DFT results

We ran PET-OMat-S (machine-learned potential) on B2 YRh [Pm-3m] and found that its v_L (polycrystal) is 4.572 km/s, its transverse wave speed c_T in a polycrystalline solid is 2.352 km/s and its Debye temperature Θ_D from the average sound velocity is 287.9 K.
When K6ZnS4 [P6_3mc] (+1.5% uniaxial deformation along [11-20], cell otherwise fixed) is calculated with r2SCAN, the effective mass of electrons is 0.41 m_e.
Experiment gives InAs (F-43m) a volume of 27.79 Å³/atom (diffraction). When wurtzite InAs [P63mc] is calculated with BLYP, the V/N is 31.9 Å^3/atom.
When KNbO3 (P4mm) is measured, the volume is 12.98 Å³/atom (diffraction). We ran PBEsol on KNbO3 [Pm-3m] and found that its V/N is 12.7 Å^3/atom.
We ran MACE-MPA-0 (machine-learned potential) on Pd3Pt3GeSi2 [P-6] and found that its c44 is 58.37 GPa, its Poisson's ratio ν_H in the Hill approximation is 0.386, its v_L (polycrystal) is 4.394 km/s, its transverse wave speed c_T in a polycrystalline solid is 1.892 km/s and its Debye temperature Θ_D from the average sound velocity is 257.8 K.
We ran PBE on Li2AgBi [Fm-3m] and found that its density of states within about 0.2 eV of the Fermi energy is 0.319 states/eV per atom and its ⟨v_F⟩ is 6.878 10⁵ m/s.
We ran PBEsol on La2ScV [Pmm2] and found that its density of states within about 0.2 eV of the Fermi energy is 1.225 states/eV per atom, its ⟨v_F⟩ is 2.309 10⁵ m/s, its spin polarization near E_F is -1.65 % and its largest local spin magnetic moment μ_spin is 2.732 μ_B.
Experiment gives unstrained MnNi3 (Pm-3m) a volume of 11.60 Å³/atom (diffraction). When MnNi3 [Pm-3m] ((110)-plane biaxial strain: -0.8%) is calculated with MACE-MPA-0 (machine-learned potential), the V/N is 11.3 Å^3/atom.
When Sr2CrMoO8 [I-4m2] is calculated with r2SCAN (remark: doubtful), the heat of formation is -2.63 eV/atom.
When Cd2Zr2P3Cl3 [C2/m] (under uniaxial strain of +2% in the [001] direction) is calculated with PBE+D3(BJ), the E_strained − E_unstrained is 2.032 meV per atom and the σ (uniaxial, tension positive) is 1.472 GPa.
When CuCaP [P-62m] is calculated with PET-OMAD-S+D3(BJ) (machine-learned potential), the softest optical mode frequency at q = 0 (negative if unstable) is 106.6 cm⁻¹.
We ran PBE+SOC on MoSi [Cmmm] (on the lattice of TiSi) and found that its density of states within about 0.2 eV of the Fermi energy is 0.916 states/eV per atom.
We ran MACE-MPA-0 (machine-learned potential) on Hg5Se4Te [I-4m2] (+1% uniaxial strain along [001]) and found that its softest optical mode frequency at q = 0 (negative if unstable) is 20.23 cm⁻¹.
In experiments on Sn (I41/amd), the volume is 27.05 Å³/atom (diffraction). When Sn [P4/nmm] is calculated with r2SCAN (remark: doubtful), the V/N is 28.5 Å^3/atom.
We ran PBE0@PBE on HfZrSi2O8 [I-4m2] (+3% biaxial strain in the (001) plane, other dimensions held) and found that its calculated energy band gap is 7.53 eV.
We ran HSE06@PBE on gamma-H2CdO2 (under uniaxial strain of -2% in the [100] direction) and found that its calculated E_g^dir is 3.321 eV.
When Sc2BGe2 [I4/mmm] is calculated with SevenNet-0 (machine-learned potential) (remark: doubtful: it relaxed to a cell whose proportions differ from the given one's by over 8%), the heat of formation is -0.10 eV/atom.
We ran LDA on AlSbSeTe2 [R3m] and found that its softest optical mode frequency at q = 0 (negative if unstable) is 47.26 cm⁻¹.
When Cs3As5O9 [P31m] is calculated with LDA, the effective mass of electrons is 0.59 m_e.
When AgSn3 [P-6m2] is calculated with MACE-MPA-0 (machine-learned potential), the modulus of rigidity (Hill average) is 3.51 GPa, the Young's modulus (Voigt–Reuss–Hill average) is 10.29 GPa, the c11 is 52.84 GPa, the c12 is 48.98 GPa, the c13 is 47.29 GPa and the c33 is 59.88 GPa.
We ran LDA on HfVO4 [Pmn2_1] (remark: doubtful) and found that its total magnetic moment per atom is 0.16 μB/atom.
As measured, ZrRu (Pm-3m) at ambient pressure has a volume of 17.21 Å³/atom (diffraction). When B2 ZrRu [Pm-3m] (at 20 GPa) is calculated with PET-OMAD-S (machine-learned potential), the V/N is 15.4 Å^3/atom.
When ordered Sc0.5In0.5N [P3m1] is calculated with PBEsol, the c33 is 157.6 GPa, the c44 is 48.63 GPa, the Poisson's ratio ν_H in the Hill approximation is 0.348, the v_L (polycrystal) is 6.186 km/s, the transverse wave speed c_T in a polycrystalline solid is 2.986 km/s and the Debye temperature Θ_D from the average sound velocity is 407.1 K.
We ran MACE-MPA-0 (machine-learned potential) on ZrSi4N5 [R-3m] (remark: without LO-TO splitting) and found that its highest optical phonon frequency at Γ is 666 cm⁻¹.